Calculated properties

F6NiRb3 in C2/m, no. 12 | r2SCAN+U (remark: the magnetic order is undecided) | max. atomic moment: 0.91 Bohr magnetons | Js: 0.00 T | energetic preference for ferromagnetism over the lowest-lying alternative ordering: 0.0 meV per magnetic atom
FeNaO2 in P63/mmc, no. 194 | r2SCAN+U | max. atomic moment: 4.03 Bohr magnetons | Js: 0.00 T | energetic preference for ferromagnetism over the lowest-lying alternative ordering: -2 meV per magnetic atom; vs experiment: FeNaO2 (R-3m): saturation moment per atom 1.25 μB (in a saturating field, pulsed-field magnetization to 25 T); FeNaO2 (β, Pna21): ordered moment 4.2 μB (for Fe, 290 K)
Li4FeO5 in I4/m | r2SCAN+U | max. atomic moment: 2.81 Bohr magnetons | Js: 0.64 T | Fermi-level spin polarization magnitude: 81 % | energetic preference for ferromagnetism over the lowest-lying alternative ordering: 31 meV per magnetic atom
KMn2OSb in I4mm, no. 107 | r2SCAN+rVV10 | max. atomic moment: 3.58 Bohr magnetons | Js: 0.00 T | Fermi-level spin polarization magnitude: 0.0 % | energetic preference for ferromagnetism over the lowest-lying alternative ordering: -343.1 meV per magnetic atom
Na3V2Te2O12 in P1 | DFT (r2SCAN) | max. atomic moment: 0.59 Bohr magnetons | Js: 0.04 T | energetic preference for ferromagnetism over the lowest-lying alternative ordering: 1 meV per magnetic atom
Cs3Mo2Br3Cl6 in R3m | r2SCAN+U+rVV10 | max. atomic moment: 2.07 Bohr magnetons | Js: 0.00 T | energetic preference for ferromagnetism over the lowest-lying alternative ordering: -30 meV per magnetic atom
Br6K2Os in C2/m, no. 12 | DFT (r2SCAN) | max. atomic moment: 1.28 Bohr magnetons | Js: 0.00 T | energetic preference for ferromagnetism over the lowest-lying alternative ordering: -61 meV per magnetic atom
FeSc2Si2 in Immm, no. 71 | DFT (r2SCAN) | max. atomic moment: 1.94 Bohr magnetons | Js: 0.00 T | Fermi-level spin polarization magnitude: 0.0 % | energetic preference for ferromagnetism over the lowest-lying alternative ordering: -73.2 meV per magnetic atom